DFT results

## Mg3Zn4Cd2Se9 in Cm
PET-MAD-S 1.6 (machine-learned potential) results
bulk modulus: 53 GPa

## orthorhombic lanthanum titanium trioxide, cadmium replacing lanthanum, x_Cd = 25%
PBEsol+DMFT results
largest lasting magnetic moment of any d shell in the paramagnetic regime: 0.348 μ_B
instantaneous d-shell moment (maximum over sites): 1.306 μ_B

## Cd8SeS3Te4 in Pm
DFT-LDA results
remark: doubtful: it includes the strain energy of another functional's geometry
E_form: -0.43 eV atom⁻¹

## Ba5AgZn4 (110) surface in P4/mmm, 8.5-Å-thick slab
DFT-LDA results
N(E) within ~0.2 eV of E_F: 0.801 states/eV per atom

## LiIrF6 in R-3, (10-10) surface, 4.5 Å film
HISS results
highest spin magnetic moment among all atomic sites: 1.156 μ_B

## Co2PdPt in P-1
EAM (force field) results
bulk modulus: 219 GPa

## WTiO4 in P21, (001) surface, 10.1 Å film
r2SCAN+rVV10 results
electron affinity χ: 5.83 eV

## KSrBi in P4/nmm
rSCAN results
volume: 46.6 Å³/atom

## SrLiBiTe3 in P21/m
DFT (r2SCAN) results
volume: 33.3 Å³/atom

## Mn4FeRu3Ni4Ga4 in P-43m
hybrid DFT (HSE06) results
remark: doubtful
volume: 13.3 Å³/atom

## MgIrZn, (110) slab, thickness ≈ 9 Å, In substituted for the outermost Mg
r2SCAN-L results
calculated E_gap: 0.00 eV

## YMoN3 (100) surface in Ama2, 11.2-Å-thick slab
r2SCAN+SOC results
E_vac − E_VBM: 4.63 eV

## YPo in Fm-3m, (10-10) surface, 5.1 Å film
hybrid DFT (HSE06) results
calculated min. direct gap: 0.905 eV

## Ba2H3Br in P-3m1
DFT (r2SCAN) results
lattice constant a: 4.457 Å
unit-cell parameter c: 7.623 Å
lab value: a = 4.449 Å (single crystal, single-crystal X-ray diffraction)

## Hf4CN3 (10-10) surface in P-3m1, 5.5-Å-thick slab
DFT (r2SCAN) results
average nearest-neighbor distance ⟨d_NN⟩: 2.185 Å
distance between the top and bottom atomic planes of the slab: 4.170 Å
min. internuclear distance: 2.155 Å

## CaCuSn (100) surface in P4/nmm, 11.1-Å-thick slab
DFT (r2SCAN) results
workfunction: 3.58 eV